Calculated properties

Within PBEsol, In2Ga3As5 [R3m] is found to have a heat of formation of -0.2 eV atom⁻¹. Within MACE-MPA-0+D3(BJ) (machine-learned potential), zinc-blende GaAs is found to have a volume per atom of 23 Å3/atom. In experiments on GaAs (F-43m), the volume is 22.59 Å³/atom (diffraction). Within SevenNet-l3i5 (machine-learned potential), cubic perovskite CaCsF3 [Pm-3m] is found to have a volume per atom of 19 Å3/atom. Within LDA, the (010) surface of ScMnAu4 [C2/m] (3.6 Å film) is found to have an E_vac − E_F of 4.6 eV. The (11-20) surface of CuPt-ordered GaAlAs2 [R3m] (6.0 Å film) was studied in LDA, where its ionization potential (IP) equals 5.3 eV. Within WC, the Na2KCl3 (010) surface [Immm] (14.8 Å thick film) is found to have a CBM depth below vacuum of 1.0 eV. the HgCd2S2Te (11-20) surface [P3m1] (6.4 Å thick film) was studied in SCAN, where its CBM depth below vacuum equals 4.3 eV. the Al3Ni (010) surface [Pnma] (7.3 Å thick film) was studied in PBEsol, where its E_vac − E_F equals 3.7 eV. the Ni2SrGe2 (100) surface [I4/mmm] (6.3 Å thick film) was studied in PET-OMat-S (machine-learned potential), where its surface formation energy equals 0.9 J m-2. the WNbB2 (010) surface [Amm2] (6.4 Å thick film) was studied in LDA, where its E_vac − E_F equals 4.7 eV. ThYN2 [P4/mmm] was studied in r2SCAN+SOC, where its volume per atom equals 16 Å3/atom. Within r²SCAN, Sb_Mo in MoWO2S2 [P-6m2] (biaxially strained by -1% in the ordered crystal's own (0001) plane, 1 out of 4) (remark: doubtful: it includes the strain energy of another functional's geometry) is found to have a substitution energy of 5.7 eV. Zn2SnGeP4 [I-4] was studied in LDA, where its volume per atom equals 21 Å3/atom. Within PET-OMAD-S (machine-learned potential), the (11-20) surface of HgZnSeTe [P3m1] (6.4 Å film) is found to have a surface formation energy of 0.1 J m-2. V_Nb^0 (site 2 of 2) in Nb3TaP4 [C2] (32-atom supercell) was studied in LDA (remark: doubtful), where its theoretical HOMO-LUMO energy gap ΔE_HL equals 0.000 eV. An isolated sheet of ZrHf2Se6 was studied in PBEsol, where its ionization potential (IP) equals 5.5 eV. Within SevenNet-0 (machine-learned potential), AuCo3 [Pm-3m] is found to have a v_t (polycrystal) of 2.237 km s⁻¹ and a Debye temperature from elastic constants of 321.0 K. Within rev-vdW-DF2, a (100) film of PtGe2 (about 12 Å thick, with Al for the outermost Ge) is found to have a mean density of states in a window of roughly ±0.2 eV centred on E_F of 0.543 states/eV per atom. P_As in B2AlAsSb2 [P3m1] (substituted fraction x = 1/4) was studied in PBEsol, where its lattice parameter a equals 3.773 Å, its length of lattice vector c equals 9.408 Å, its mean dopant–nearest-neighbour distance equals 1.978 Å and its relative change in mean atomic volume equals -1.028 %. the AlIn2P3 (010) surface [Imm2] (18.2 Å thick film) was studied in PW91, where its ionization potential (IP) equals 5.3 eV. low cristobalite (SiO2) was studied in PBE, where its volume per atom equals 15 Å3/atom. Experiment gives it a volume of 14.11 Å³/atom (10 K, diffraction). Ge_Al in Al2InScO6 [P-3m1] (substituted fraction x = 1/6) was studied in LDA (remark: doubtful: it includes the strain energy of another functional's geometry), where its substitution energy equals 5.5 eV. ZnAg2SiSO3 [Pc] was studied in r²SCAN, where its density equals 5.544 g/cm³, its average nearest-neighbor distance equals 1.936 Å, its lattice parameter a equals 5.798 Å, its b equals 5.185 Å, its length of lattice vector c equals 9.181 Å and its lattice angle β of the conventional cell equals 122.4 °. Within PBE, the NiCoSi2 (001) surface [P21] (8.9 Å thick film) is found to have an E_vac − E_F of 4.7 eV. Zn_Al (next to 6 Al, 3 Nb and 3 Ti) in Al2Nb3TiC2 [P3m1] (substituted fraction x = 1/8) was studied in PET-OMAD-S (machine-learned potential), where its substitution energy equals 0.7 eV. A slab cut parallel to the (11-20) plane of PtK2C2 (≈10-Å-thick layer with the outermost K substituted by Na, indices in the ordered crystal's lattice basis) was studied in TPSS, where its theoretical electronic band gap equals 0.3 eV. Cu5PtCo [Cm] was studied in PET-OMat-S (machine-learned potential) (remark: without LO-TO splitting), where its highest Γ-point phonon frequency equals 246 cm^-1. An isolated sheet of AlSe [C2/m] (5 monolayers) was studied in LDA, where its theoretical lowest direct bandgap equals 1.986 eV. Ni2RbK3O4 [Amm2] was studied in PBE, where its mean nearest-neighbour (NN) distance of potassium for a coordination number of 5 equals 2.875 Å. AgCrTiS4 [Imma] was studied in r²SCAN, where its heat of formation equals -1.1 eV atom⁻¹. C substituting for N (site 1 of 4) in Ge3N4 [P31c] (1 in 16) was studied in PBEsol, where its lattice parameter a equals 8.273 Å, its length of lattice vector c equals 5.986 Å, its mean dopant–neighbour distance over the 3 closest atoms equals 1.903 Å and its relative change in mean atomic volume equals 1.195 %. Ru_Bi^0 in RuBiO3 [R3c] (30-atom supercell) was studied in PBE, where its mean density of states in a window of roughly ±0.4 eV centred on E_F equals 0.566 states/eV per atom.